How well do first-principles methods describe NpN2 (Fm-3m)?

Lattice constant a
- calculated, PBEsol: 5.165 Å
- expt.: 5.324 Å (298 K, diffraction)

Volume
- calculated, HSE06: 11.79 Å³/atom
- calculated, LDA: 11.29 Å³/atom
- calculated, PET-OMat-S (machine-learned potential): 11.9 Å³/atom
- calculated, rMS-RPBEl: 11.68 Å³/atom
- calculated, PBEsol: 11.48 Å³/atom
- calculated, r2SCAN: 11.9 Å³/atom
- expt.: 12.57 Å³/atom (298 K, diffraction)